With r2SCAN, we obtain for the Sn_Si defect in CoNi3Si8 (space group Fmmm) (1 in 16) an electronic DOS in a window of about ±0.4 eV centered on the Fermi energy of 0.177 states/eV per atom. With DD-RSH-CAM, we obtain for SrCa3Au2O4Cl2 (space group Pm) a theoretical band-gap energy of 5.2 eV. With WC, we obtain for a film, in (110) orientation, of MgYPdAu (about 12 Å thick, with Zn for the outermost Au) an electronic DOS in a window of about ±0.2 eV centered on the Fermi energy of 0.613 states/eV per atom. Calculations on CrFe2Ga (space group F-43m) with PBEsol (remark: doubtful) yield a mean atomic volume of 12 A^3/atom. In experiments on CrFe2Ga (Fm-3m), the volume is 12.35 Å³/atom (diffraction). With r2SCAN, we obtain for the Cd_Zn defect in Pd2NiZn (space group P4/mmm) (1 in 8) (remark: doubtful: the cells may be in different spin or electronic states, so their differences needn't come from the stated change) a substitutional energy of 0.3 eV. Calculations on BaHg2(110) (space group Imma) (4.3 Å film) with MACE-MPA-0 (machine-learned potential) yield a specific surface energy of 0.4 J m-2. Calculations on a neutral Co vacancy in Mg2RuCoSb2 (space group C2/c) (24-atom cell, from the pure elements) with SOGGA (remark: doubtful: it includes the strain energy of another functional's geometry) yield a defect formation energy of 0.3 eV. Calculations on the Sn_W defect (next to 6 Te) in W2Mo2STe7 (space group P3m1) (1 in 6) with rVV10 (remark: doubtful: the moment doesn't fit the electron count, so bands are partly filled on this k-mesh) yield a net magnetic moment of the simulation cell (spin only) of 0.998 μB and a max. atomic spin moment ms of 0.271 μB. With HSE06+D3, we obtain for a sheet of Zr3S5Te (space group P31m) (1 layer) an ionization potential of 6.5 eV. With PBEsol+DMFT, we obtain for the Sn_Cr defect in CuInCr4S8 (space group F-43m) (1 in 8) a largest local d moment surviving at long times in the paramagnet of 3.083 μB and a largest instantaneous d-shell magnetic moment of 3.315 μB. With HSE06+D3(BJ), we obtain for N5S5Cl (space group C2/c) a theoretical widest band gap in the vicinity of the Fermi level of 2.141 eV and a theoretical occupied-unoccupied gap of 2.141 eV. Calculations on Ga8P6AsSb (space group Amm2) with r2SCAN yield a theoretical widest band gap in the vicinity of the Fermi level of 1.144 eV and a theoretical occupied-unoccupied gap of 1.144 eV. With r2SCAN, we obtain for the S_Se defect in Hf4SnC2Se (space group P-6m2) (1 in 4) an electronic DOS in a window of about ±0.4 eV centered on the Fermi energy of 0.281 states/eV per atom. Calculations on the Bi_As defect in Li4SrAs2 (space group R-3m) (1 in 14) with HSE06 (remark: doubtful: it includes the strain energy of another functional's geometry) yield a substitutional energy of 1.0 eV. Calculations on Fe2CoNi(110) (space group Pmmm) (6.1 Å film) with r2SCAN (remark: doubtful: it includes the strain energy of another functional's geometry) yield a specific surface energy of 2.3 J m-2. Calculations on Hf6FeNi(100) (space group I4/mmm) (6.7 Å film) with r2SCAN yield an electronic DOS in a window of about ±0.2 eV centered on the Fermi energy of 1.011 states/eV per atom.